Computed values

Formula, Symmetry, System, Functional, Volume per atom [Å³ per atom], experiment
CrV2S6, C2/m, -, r2SCAN+D3(BJ), 16.9, -
CuHg2InS4, No. 8, "(100) biaxial strain, ε = -1.2%", PET-OMat-S+D3(BJ) (machine-learned potential), 22.9, -
C2Br4, No. 14, at 2 GPa, r2SCAN+D3(BJ), 23.0, -
YbCo2Ga2, No. 139, -, r²SCAN, 15.9, -
Co8P8Te5Se3, No. 1, "(001) biaxial strain, ε = -2%", PET-OMAD-S (machine-learned potential), 15.2, -
In7GaAs4Sb4, No. 6, -, GGA-PBEsol, 30.6, -
Pb2HfZrO6, Fm-3m, -, LDA, 13.8, -
Cs3SbBr6, No. 225, -, revTPSS, 48.0, -
PtSbSe, P213, -, GGA-PBEsol, 21.1, -
GaS, No. 166, at 4 GPa, rev-vdW-DF2, 20.0, GaS (P63/mmc) at ambient pressure: volume 21.57 Å³/atom (diffraction)
Cd2Be3Te5, No. 119, -, GGA-PBEsol, 26.6, -
PtPdGe2, No. 31, "(001) biaxial strain, ε = +0.75%", r²SCAN, 16.4, -
Ge5Te6, R-3m, -, r2SCAN+rVV10, 26.9, -
BaSrCo2Rh4In8, No. 10, -, GGA-PBEsol, 21.0, -
CuAl8, No. 139, -, PET-OMat-S (machine-learned potential), 15.8, -
MgCd7Te8, No. 121, -, r²SCAN, 35.1, -
MgLu3Rh3Cu2, Amm2, +1.6% biaxial strain in the (001) plane, PET-OMat-S (machine-learned potential), 18.4, -
TiAgCu2, No. 25, -, r²SCAN, 14.3, -
GePbC2, No. 156, at 1 GPa, rev-vdW-DF2, 15.3, -
Rb4O8ICl3, Imm2, -2% uniaxial strain along [010], r²SCAN, 20.3, -
Ti2Cu, No. 227, -, GGA-PBEsol, 15.0, -
CaLaY2Te4, No. 74, "ordered, space group Imma, 46% unlike pairs", GGA-PBEsol, 29.8, -
HfW2S8, No. 164, -, rev-vdW-DF2, 25.1, -
ZrTiPt10P2, No. 139, -, PET-MAD-S 1.6 (machine-learned potential), 15.6, -
Mn4Pt2CuAu, No. 21, -, GGA-PBEsol, 13.7, -
D019 Fe3Ga, P63/mmc, -, WC, 11.8, Fe3Ga (Pm-3m): volume 12.45 Å³/atom (diffraction)
Ag2Ni, P-3m1, -, SOGGA11, 16.1, -
Hf2PdNi3Al2, No. 156, "ε_[11-20] = -1%, uniaxial", GGA-PBEsol, 14.6, -
RhPdAs, No. 189, -, PET-OMAD-S (machine-learned potential), 14.6, -
C19H14F6N2, No. 2, -, HSE06+D3, 10.2, "volume 10.38 Å³/atom (90 K, diffraction)"
Co2Al5, No. 194, -, r²SCAN, 13.4, volume 13.67 Å³/atom (diffraction)
Ta3Ti2W3, No. 71, "ε_[001] = -0.8%, uniaxial", EAM (force field), 17.0, -